crystal, symmetry, system, theory, remark, result, experimental value
Na₂MnFeF₆, C2/m, -, HSE03, not the ground state, maximum spin magnetic moment on a single atom 4.301 μ_B, -
HfZrSe2Te2, -, sheet, GGA-PBEsol, doubtful, DOS near E_F (about ±0.2 eV) 0.189 states/eV per atom, -
Ta₃Zn, Pmm2, -, GGA-PBEsol, -, DOS near E_F (about ±0.2 eV) 0.904 states/eV per atom, -
TiNbSi₄, F222, "biaxially strained by +1.5% in the (100) plane, cell otherwise fixed", MACE-MPA-0 (machine-learned potential), -, E(ε) − E(0) 9.012 meV atom⁻¹; avg. in-plane stress (+ = tension) 6.355 GPa, -
HgCdSTe, P3m1, +1.5% strain applied along the [11-20] axis, Stillinger-Weber (force field), without LO-TO splitting, highest phonon wavenumber at q = 0 (without LO–TO splitting) 346 cm⁻¹, -
InBiGaAlSb4, Aem2, -, r²SCAN, -, atomic volume 34.2 Å³/atom, -
SnSi5, P-6m2, on the lattice of GeSi5, GGA-PBEsol, -, DOS near E_F (about ±0.4 eV) 0.127 states/eV per atom, -
barium hydride fluoride, F-43m, -, GW (G0W0 from PBE), -, computed lowest direct bandgap 6.438 eV, -
Cs₂VO₃, Cmcm, -, r²SCAN, -, total magnetic moment per atom 0.17 μ_B/atom, -
K2TaNbO6, C2, -, r²SCAN+rVV10, -, computed E_gap 4.17 eV, KTa0.5Nb0.5O3 (alloy): band gap 3.6 eV
NbN, Fm-3m, -, GGA-PBEsol, -, density ρ 8.452 g cm⁻³; mean nearest-neighbour distance 2.190 Å; a-axis lattice constant 4.380 Å; avg. NN distance at the Nb site (6 neighbors) 2.190 Å, "density 8.4 g/cm³ (NaCl type), a = 4.394 Å (NaCl type, 298 K)"
Pt₃Fe, P4/mmm, "biaxially strained by +3.6% in the (001) plane, cell otherwise fixed", GGA-PBE, -, total magnetic moment per atom 0.00 μ_B/atom, "unstrained Pt3Fe (disordered fcc, Fm-3m): saturation moment per atom 1 μB (disordered by cold working, low temperature)"
fluorite CdF2, Fm-3m, +1% biaxial strain in the (111) plane, GGA-PBE, without LO-TO splitting, highest phonon wavenumber at q = 0 (without LO–TO splitting) 284 cm⁻¹, "unstrained CdF2 (Fm-3m): highest zone-centre phonon 315 cm⁻¹ (300 K, Raman scattering)"
PbGeHf₂O₆, P4/mmm, -, PBE+U, -, computed E_gap 1.90 eV, -
wurtzite cadmium selenide, -, +0.8% isotropic strain within the (11-20) plane, PET-OMAD-S (machine-learned potential), without LO-TO splitting, highest phonon wavenumber at q = 0 (without LO–TO splitting) 181 cm⁻¹, -
Cd₃S₂Se, P-3m1, +1.5% isotropic strain within the (10-10) plane, GGA-PBEsol, -, atomic volume 20.9 Å³/atom, -
HfPtS₂Se₂, Pm, strained +3% in shear between [010] and [100], r²SCAN+rVV10, -, computed lowest direct bandgap 0.959 eV, -
LiLu₂Pt, Fm-3m, -, r²SCAN, -, DOS near E_F (about ±0.2 eV) 0.705 states/eV per atom; Fermi velocity averaged over the Fermi surface 3.141 10⁵ m/s, -
Cr₂VAs₂I₂, C2/m, "+2.4% [001] uniaxial strain, lateral dimensions fixed", MACE-MPA-0 (machine-learned potential), -, E(ε) − E(0) 1.611 meV atom⁻¹; uniaxial normal stress (compression negative) 0.808 GPa, -
NbWSe₄, C2/m, +1% isotropic strain within the (100) plane, vdW-DF2, doubtful, DOS near E_F (about ±0.4 eV) 0.470 states/eV per atom, -
tin monoselenide, -, sheet, RPBE, -, IP 4.59 eV, -
MnPtNi, P3m1, -, MACE-MPA-0 (machine-learned potential), not the ground state, atomic volume 13.8 Å³/atom, -
Mg₃SnSi₂N₆, P31m, -, GGA-PBE, -, atomic volume 12.0 Å³/atom, -
In3GaAs2Bi2, P-4m2, on the lattice of In3GaAs2Sb2, HSE06, -, computed E_gap 0.00 eV, -
V₃Co₄NiSi₄, Pm, -, GGA-PBE, -, minimum first-shell distance around V 2.511 Å; d_max from V to its first coordination shell 3.129 Å, -
beta-zinc metaphosphate, -, +1% strain applied along the [100] axis, GGA-PBEsol, -, computed lowest direct bandgap 4.823 eV, -
SrCaHfTiO₆, F-43m, -, PW91, doubtful: it includes the strain energy of another functional's geometry, ΔH_f -3.33 eV/atom, -
niobium phosphide, I4₁md, at 5 GPa, GGA-PBEsol, -, a-axis lattice constant 3.299 Å; c 11.15 Å; density ρ 6.781 g cm⁻³; mean nearest-neighbour distance 2.497 Å; minimum first-shell distance around Nb 2.497 Å; d_max from Nb to its first coordination shell 2.505 Å, "NbP (tetragonal, I41md) at ambient pressure: density 6.5 g/cm³ (298 K); NbP (β, NbAs type, I41md) at ambient pressure: a = 3.334, c = 11.378 Å"
MgCd₂ZnS₄, Cm, at the lattice parameters of MgCd₂ZnSe₄, optB88-vdW, -, computed lowest direct bandgap 1.193 eV, -
strontium stannate, P4/mbm, -2.25% isotropic strain within the (001) plane, GGA-PBEsol, -, directionally averaged hole effective mass (harmonic mean) 0.978 m₀, -
Sc₂InN₃, P-3m1, -2% isotropic strain within the (10-10) plane, r²SCAN, -, "minimum optical phonon frequency ω_min at the Γ point (imaginary modes negative) 83.28 cm⁻¹; orientationally averaged electronic relative permittivity ε_r,∞ 8.404; mean long-wavelength refractive index 2.899", -
Ba₃PbO, Pm-3m, at the lattice parameters of Sr₃PbO, PBE+D3(BJ), -, computed E_gap 0.00 eV, -